Computed values

compound; space group; system; method; remark; result; experiment
NiHfGeSi (1 0 0) surface; No. 31; 7.8 Å thick film; DFT (PBEsol); -; "average nearest-neighbor distance 2.435 Å; film thickness t from the outermost nuclear positions 6.234 Å; closest atom–atom distance 2.269 Å"; -
Co₅Fe₂; -; (100) film, ~8 Å thick ({310} of the parent cubic lattice), outermost Fe replaced by Ti; DFT (PBE); doubtful; work function Φ 3.98 eV; -
Zr₂O₂STe (1 0 0) surface; No. 4; 17.4 Å thick film; HSE06@PBE; -; E_vac − E_VBM 5.77 eV; -
MoWSTe₃; No. 26; -; DFT-LDA; -; hole conductivity effective mass (directional harmonic mean) 1.655 m0; -
NiFeB₂ (0 1 0) surface; No. 31; 10.2 Å thick film; DFT (PBEsol); doubtful; D(E) averaged from about 0.2 eV below to about 0.2 eV above E_F 0.665 states/eV per atom; -
rocksalt AgCl (0 0 1) surface; -; 8.4 Å thick film; PBE0@PBE; -; E_vac − E_CBM 3.75 eV; AgCl (Fm-3m): electron affinity = 3 eV
Al₄CdZnSe₈; No. 5; -; PET-OMAD-S (machine-learned potential); -; "G_H 22.25 GPa; Young's modulus (Voigt–Reuss–Hill average) 55.91 GPa; highest Gamma-point phonon wavenumber of the calculated cell 386.9 cm⁻¹; ΔE_mix vs. I-4 CdAl₂Se₄ and I-4 ZnAl₂Se₄ 3.825 meV atom⁻¹; ν (Hill average) 0.256; longitudinal sound velocity v_l (polycrystalline) 3.902 km/s"; -
TlCsClI; No. 99; -; DFT-LDA; doubtful: it includes the strain energy of another functional's geometry; E_form -1.43 eV/atom; -
Zn₃CdO₄ (11-20) surface; No. 156; 4.9 Å thick film; HSE06@PBE; -; calculated VBM–CBM gap 2.88 eV; Zn3CdO4 (alloy, P63mc): band gap = 2.46 eV (film, near-band-edge luminescence)
alpha-quartz GeO2; P3121; (0001) surface, 5.7 Å film; DFT (PBEsol); -; surface energy σ 1.72 J/m2; -
SnCd₂O₄ (0 1 0) surface; No. 55; 10.0 Å thick film; DFT (PBEsol); -; surface energy σ 0.92 J/m2; -
W₂SSe₃; No. 187; V_{Se}⁰ (site 1 of 3), 36-atom supercell, referenced to the pure elements; DFT-LDA; doubtful: it includes the strain energy of another functional's geometry; formation energy E_f 3.20 eV; -
Mo₅W₃N₈; No. 6; -; r2SCAN+rVV10; -; D(E) averaged from about 0.4 eV below to about 0.4 eV above E_F 0.370 states/eV per atom; -
MgCd3S2Se2; Cm; (010) surface, 6.3 Å film; DFT (PBEsol); -; surface energy σ 0.44 J/m2; -
Pt₂SnTe₆; No. 164; -; DFT (PBE); -; "unit cell dimension a 4.135 Å; c lattice constant 16.79 Å"; -
SnSiO₄ (0 1 0) surface; No. 65; 9.7 Å thick film; HSE06@PBE; -; E_vac − E_VBM 8.30 eV; -
CuAl3; C2/m; (010) surface, 9.8 Å film; DFT (PBEsol); -; surface energy σ 1.12 J/m2; -
MgZnTe2; P3m1; -; DFT (PBE); -; "unit cell dimension a 4.470 Å; c lattice constant 14.77 Å"; -
InAlSnGeO₆; No. 146; -; DFT (PBEsol); -; mean atomic volume 11.6 Å3/atom; -
K3TaO8; I-42m; Rb replacing K (8-fold site), 1 in 6; HSE06@PBE; -; "calculated widest band gap in the vicinity of the Fermi level 5.668 eV; calculated HOMO-LUMO gap 5.668 eV"; -
Cd2HgSeTe2; P3m1; -; DFT (PBEsol); -; bulk modulus 44 GPa; -
Fe₂TiBa₃O₉; No. 164; V_{Fe}⁰ (site 3 of 3), 30 atoms/cell; DFT (PBEsol); -; "average nearest-neighbor outward relaxation at the defect site 0.136 Å; maximum host-atom displacement 0.145 Å"; -
Co₂ReWP₂; No. 31; -; SevenNet-l3i5 (machine-learned potential); -; bulk modulus 254 GPa; -
SnLi₂F₆ (10-10) surface; No. 162; 8.7 Å thick film; r2SCAN meta-GGA; -; "average nearest-neighbor distance 1.941 Å; film thickness t from the outermost nuclear positions 7.076 Å; closest atom–atom distance 1.874 Å"; -